elpasolite Rb2NaYF6: theory against experiment

Volume: calculated: r2SCAN+rVV10 16.83 Å³/atom; AFQMC on the volume (with the RPA's size correction) 17.14 Å³/atom; vdW-DF-cx 17.83 Å³/atom; PBE 18.2 Å³/atom; PET-MAD-S 1.6+D3(BJ) (machine-learned potential) 16.96 Å³/atom; revPBE 19.37 Å³/atom; r²SCAN 17.21 Å³/atom; r2SCAN0 17.01 Å³/atom; HSE06 17.71 Å³/atom | lab: 17.59 Å³/atom (diffraction)
Lattice constant a: calculated: PBE 8.995 Å; r²SCAN 8.816 Å | lab: 8.895 Å (diffraction)